Formula & Space group & System & Theory & Remark & Result & experiment \\
\hline
ordered AlP$_{0.75}$As$_{0.25}$ & R3m & (11$\bar{2}$0) facet, 9.8 Å film & PBE+D3 & - & E$_{vac}$ − E$_{VBM}$ 5.54 eV & - \\
MnZnS2 & - & (110) film, about 7 Å thick ({100} on the underlying cubic axes), with Sn for the outermost Mn & DFT (PBE) & - & electron work function 3.76 eV & - \\
Ta2CoNiSi2 & R3m & neutral Ni-on-Si antisite (next to 3 Co and 1 Ni), 24-atom cell, from the pure elements & DFT (PBEsol) & - & defect formation energy 0.39 eV & - \\
CoFe & Cmme & (010) surface, 7.9 Å film & r2SCAN meta-GGA & doubtful: it includes the strain energy of another functional's geometry & surface energy per unit area 2.46 J m⁻² & - \\
Nb$_3$WO$_8$ (niobium tungsten oxide) & C2/m & - & r2SCAN meta-GGA & - & average distance from Nb to its 6 nearest neighbors 2.057 Å & - \\
Ge$_2$SiC & P3m1 & - & DFT (PBE) & - & lattice parameter a 3.592 Å; lattice parameter c 6.088 Å & - \\
ScGa$_2$AlO$_6$ (scandium gallium aluminum oxide) & R3 & Cd on the Ga site (site 2 of 2), 1 in 8 & r2SCAN meta-GGA & - & maximum local spin moment 0.109 μB & - \\
ordered GaTe$_{0.5}$Se$_{0.5}$ & P$\bar{6}$m2 & Ge on the Ga site (next to 1 Ga and 3 Te), 1 in 16 & rev-vdW-DF2 & doubtful: it includes the strain energy of another functional's geometry & energy of substitution 0.96 eV & - \\
ordered PbS$_{0.5}$Se$_{0.5}$ & R$\bar{3}$m & (11$\bar{2}$0) facet, 4.3 Å film & LAK & - & E$_{vac}$ − E$_{VBM}$ 4.97 eV & - \\
ordered Ta$_{0.5}$Nb$_{0.5}$N & Cmc2$_1$ & (110) facet, 4.1 Å film & vdW-DF-cx & doubtful: it includes the strain energy of another functional's geometry & surface energy per unit area 3.32 J m⁻² & - \\
W4S3O5 & - & neutral O vacancy (site 4 of 4) in a sheet, 36-atom cell & r2SCAN meta-GGA & doubtful & E$_{vac}$ − E$_{VBM}$ 5.30 eV & - \\
ferroelectric LiTaO3 & R3c & - & HSE06 hybrid DFT & - & calculated VBM–CBM gap 5.33 eV & band gap 4.7 eV \\
Mo$_3$SnS$_8$ (molybdenum tin sulfide) & P$\bar{6}$m2 & - & vdW-DF & doubtful: it includes the strain energy of another functional's geometry & ΔH$_f$ -0.78 eV atom⁻¹ & - \\
dhcp Al & P63/mmc & (10-10) surface, 12.4 Å film & PBE+D3(BJ) & - & electron work function 4.06 eV & Al (Fm-3m): work function 4.08 eV (approximate, electrode metal) \\
Ga$_6$TeS$_2$Se$_3$ & P321 & - & revPBE+D3(BJ) & doubtful: it includes the strain energy of another functional's geometry & ΔH$_f$ -0.57 eV atom⁻¹ & - \\
MgInAlO$_4$ (magnesium indium aluminum oxide) & R3m & neutral In-on-Mg antisite defect, 28-atom cell, from the pure elements & DFT (PBE) & doubtful: it includes the strain energy of another functional's geometry & defect formation energy 4.61 eV & - \\
ordered Ga$_{0.5}$Al$_{0.5}$Sb & R3m & (11$\bar{2}$0) facet, 6.6 Å film & HSE06@PBE & - & calculated direct band gap 0.846 eV & - \\
chalcopyrite CuInS2 & I-42d & (110) surface, 7.8 Å film & MACE-MPA-0 (machine-learned potential) & - & surface energy per unit area 0.41 J m⁻² & - \\
orthorhombic silicon(IV) sulfide & - & neutral S vacancy defect, 36-atom cell, S-rich & rev-vdW-DF2 & - & defect formation energy 2.54 eV & - \\
CuAl$_3$ intermetallic & C2/m & (010) facet, 8.3 Å film & r2SCAN meta-GGA & doubtful: it includes the strain energy of another functional's geometry & surface energy per unit area 1.03 J m⁻² & - \\
NbAs$_2$ (niobium diarsenide) & C2/m & - & PET-OMat-S+D3(BJ) (machine-learned potential) & - & V/N 17.8 Å^3/atom & volume 18.01 Å³/atom (295 K, diffraction) \\
Na$_4$MnN$_2$S & P4/mmm & neutral Na vacancy defect (10-fold site), 32-atom cell & DFT (PBEsol) & - & maximum host-atom displacement Δr$_{max}$ 1.209 Å & - \\
Al$_5$In$_3$Ga$_2$As$_{10}$ (aluminum indium gallium arsenide) & Pm & - & DFT (PBEsol) & - & ΔH$_f$ -0.32 eV atom⁻¹ & - \\
La4AsN3 & Pm-3m & - & MACE-MPA-0 (machine-learned potential) & - & compression modulus 96 GPa & - \\
SnBi intermetallic & Imm2 & neutral Bi vacancy defect, under +2.4% of biaxial strain in the (100) plane, 32-atom cell & DFT (PBE) & - & average DOS within approximately ±0.4 eV of the Fermi level 0.525 states/eV per atom & - \\
Pb3MgSe2Te2 & R-3m & neutral Pb-on-Se antisite, 32-atom cell, from the pure elements & SevenNet-0 (machine-learned potential) & - & defect formation energy 1.99 eV & - \\
HfSeTe & P3m1 & neutral Hf vacancy defect (next to 6 Se), 36-atom cell & DFT-LDA & - & average DOS within approximately ±0.4 eV of the Fermi level 0.401 states/eV per atom & - \\
ThSi2-type BaGe2 & I41/amd & (110) surface, 6.7 Å film & PET-OMat-S (machine-learned potential) & - & surface energy per unit area 0.44 J m⁻² & - \\
Ga & Cmce & Mg substituting for Ga, 1 in 32 & DFT (PBE) & - & lattice parameter a 4.477 Å; b lattice parameter 7.909 Å; lattice parameter c 4.675 Å; average nearest-neighbor distance at the 7-coordinate dopant site 2.813 Å; atomic volume change ΔΩ/Ω$_0$ 0.639 % & - \\
1T-titanium(IV) selenide & - & neutral interstitial Cu atom, 27-atom cell & r2SCAN+D3(BJ) & doubtful & average DOS within approximately ±0.4 eV of the Fermi level 0.295 states/eV per atom & - \\
ordered Mg$_{0.25}$Zn$_{0.75}$O & I$\bar{4}$2m & neutral Mg-on-Zn antisite defect (site 1 of 2), under +2.4% of biaxial strain in the (001) plane, 32-atom cell, from the pure elements & DFT (PBEsol) & - & defect formation energy -2.43 eV & - \\
ScCuTe$_2$ (scandium copper telluride) & P3m1 & (11$\bar{2}$0) facet, 4.2 Å film & DFT (PBE) & - & calculated VBM–CBM gap 1.09 eV & - \\